{"compound": "tetragonal CaSi2", "method": "DFT-LDA", "volume per atom [Å^3/atom]": 19.4, "measured": "CaSi2 (P-3m1): volume = 22.25 Å³/atom (diffraction)"}
{"compound": "GaB2Sb2P", "space_group": "Amm2, #38", "method": "rVV10", "formation enthalpy [eV per atom]": 0.64}